Cu (space group Fm-3m), (100) surface, unreconstructed
functional: LDA on rescaled PBEsol geometries
remark: not checked against measurements
work function φ: 4.9 eV
expt.: work function 4.5 eV (single crystal, (100) face)

monoclinic CuAl(110) slab (space group C2/m, monoclinic), outer planes as cut: Al/Cu/Al/Al at depths of 0.0/0.4/0.8/1.3 Å, axes: 12.1 × 4.1 × 6.9 Å
functional: optB88-vdW//rev-vdW-DF2
remark: not checked against measurements; the surface reconstructs far from this termination
work function φ: 4.5 eV

cubic CoSi<sub>2</sub>(310) slab (space group Fm-3m, cubic)
functional: RPBE//rev-vdW-DF2
remark: not checked against measurements
work function φ: 4.5 eV
expt.: CoSi2 (Fm-3m): work function 4.77 eV (photoemission in ultrahigh vacuum)

bare WC(0001), ending in W
functional: RPBE on r2SCAN+rVV10 geometries
work function φ: 4.8 eV

cubic Mo(301) slab (space group Im-3m, cubic), vicinal to (100), no surface reconstruction
functional: RPBE on rescaled PBEsol geometries
remark: not checked against measurements
work function φ: 3.7 eV
expt.: Mo (Im-3m): work function 4.53 eV (one particular crystal face)

orthorhombic TiSi(111) slab (space group Pnma, orthorhombic), outer planes as cut: Ti/Si/Ti/Si at depths of 0.0/0.3/0.4/1.0 Å, axes: 6.5 × 3.6 × 5.0 Å
functional: optB88-vdW//rev-vdW-DF2
remark: not checked against measurements
work function φ: 4.0 eV

tetragonal Al<sub>3</sub>Ta(213) slab (space group I4/mmm, tetragonal), outer planes as cut: Al/Ta/Al/Al at depths of 0.0/0.4/0.7/1.1 Å, axes: 3.8 × 3.8 × 8.6 Å
functional: RPBE//rev-vdW-DF2
remark: not checked against measurements
work function φ: 4.2 eV
expt.: Al3Ta (phase not stated): work function 3 eV (1500 K, approximate)

orthorhombic Rh<sub>2</sub>Si(011) slab (space group Pnma, orthorhombic), outer planes as cut: Rh2/Rh2/Rh2/Rh2 at depths of 0.0/0.9/1.3/2.2 Å, axes: 5.5 × 3.9 × 7.4 Å
functional: rev-vdW-DF2
remark: not checked against measurements
work function φ: 4.7 eV

CoSi (space group P213), (301) surface, outer planes as cut: Co/Co/Co/Co at depths of 0.0/0.2/0.3/0.5 Å
functional: RPBE//rev-vdW-DF2
remark: not checked against measurements
work function φ: 4.2 eV
expt.: CoSi (P213): work function 4.87 eV (polycrystal)

Co(0001) surface alloy with 25 at.% Cu in the outermost layer
functional: RPBE
remark: the added element's arrangement is assumed
work function φ: 4.7 eV

orthorhombic RhSi(001) slab (space group Pnma, orthorhombic), outer planes as cut: Si/Rh/Rh/Si at depths of 0.0/0.9/1.5/2.5 Å, axes: 5.6 × 3.1 × 6.4 Å
functional: rev-vdW-DF2
remark: not checked against measurements
work function φ: 4.9 eV

orthorhombic NiSi(101) slab (space group Pnma, orthorhombic), outer planes as cut: Si/Si/Si/Si at depths of 0.0/0.6/1.4/2.0 Å, axes: 5.2 × 3.4 × 5.6 Å
functional: rev-vdW-DF2
remark: not checked against measurements
work function φ: 4.9 eV
expt.: NiSi (Pnma): work function 4.82 eV

orthorhombic ZrSi<sub>2</sub>(110) slab (space group Cmcm, orthorhombic), outer planes as cut: Zr/Zr/Si/Si at depths of 0.0/0.8/1.3/2.0 Å, axes: 3.7 × 14.8 × 3.7 Å
functional: optB88-vdW//rev-vdW-DF2
remark: not checked against measurements
work function φ: 3.6 eV
expt.: ZrSi2 (Cmcm): work function 3.95 eV

Pt2Si (space group I4/mmm), (101) surface, outer planes as cut: Pt/Si/Pt/Pt at depths of 0.0/0.8/1.7/3.3 Å, axes: 4.0 × 4.0 × 6.0 Å
functional: r2SCAN+rVV10//rev-vdW-DF2
remark: not checked against measurements
work function φ: 5.1 eV
expt.: Pt2Si (I4/mmm): work function 5.6 eV

cubic Al(501) slab (space group Fm-3m, cubic), vicinal to (100), no surface reconstruction
functional: DFT-PBEsol
remark: not checked against measurements
work function φ: 4.3 eV
expt.: Al (fcc, Fm-3m): work function 4.2 eV (photoelectric)

pristine (001) facet of C54-type TiSi<sub>2</sub>
functional: RPBE on r2SCAN+rVV10 geometries
remark: the thin slab distorts; the surface is metastable, as it has a lower form
work function φ: 3.7 eV

cubic RhAl(210) slab (space group Pm-3m, cubic), outer planes as cut: Rh/Al/Rh/Al at depths of 0.0/0.7/1.3/2.0 Å
functional: RPBE//rev-vdW-DF2
remark: not checked against measurements
work function φ: 4.2 eV

RuAl (space group Pm-3m), (4 4 -1) surface, unreconstructed, vicinal to (110), second lowest-energy edge termination in PBEsol at midway chemical potentials, whose least coordinated atom is Ru with 7 neighbours, with 0.5 fewer Al atoms per period than the crystal and its terraces would have
functional: DFT-PBEsol
remark: not checked against measurements
work function φ: 4.8 eV

hexagonal NbSi<sub>2</sub>(11-20) slab (space group P6<sub>4</sub>22, hexagonal), outer planes as cut: NbSi2/Nb2Si2/Si2/NbSi2 at depths of 0.0/1.2/1.3/2.4 Å
functional: RPBE//rev-vdW-DF2
remark: not checked against measurements
work function φ: 4.1 eV
expt.: NbSi2 (P6222): work function 4.2 eV

Ru (space group P63/mmc), (30-34) surface, unreconstructed, terrace ending in a close pair of planes, vicinal to (10-11), lowest-energy edge termination in PBEsol, whose least coordinated atom is Ru with 7 neighbours
functional: LDA on rescaled PBEsol geometries
remark: not checked against measurements
work function φ: 5.1 eV
expt.: Ru (hexagonal close packed, P63/mmc): work function 4.71 eV

Rh (space group Fm-3m), cleavage through a sheet of interstitial H in the (111) plane, 4.0 H per nm² or 1 per 4 primitive cells of the plane, neutral cell, cut between atomic planes 2.19 Å apart, with H on the relaxed surface after cleaving
functional: DFT-r2SCAN
work function φ (of the face with H): 5.2 eV

cubic NiAl (space group Pm-3m, cubic), crystal surface cut parallel to the (2 -1 1) plane, unreconstructed, vicinal to Al-ended (100), second lowest-energy edge termination in PBEsol at midway chemical potentials, whose least coordinated atom is Ni with 8 neighbours, with 1 fewer Al atom per period than the crystal and its terraces would have
functional: LDA on rescaled PBEsol geometries
remark: not checked against measurements
work function φ: 4.6 eV

cubic TiN(112) slab (space group Fm-3m, cubic), unreconstructed stepped surface with N-terminated (111) terraces, edge termination favoured by PBEsol at midpoint chemical potentials, minimum coordination number 3 (on N), N-deficient by 0.33 atoms per period vs. bulk and terraces
functional: RPBE on rescaled PBEsol geometries
remark: not checked against measurements
work function φ: 5.1 eV
expt.: TiN (Fm-3m): work function 4.7 eV

p(2×2)-O/Pt(111) (0.25 ML, fcc hollow)
functional: PBEsol on r2SCAN+rVV10 geometries
work function φ: 5.8 eV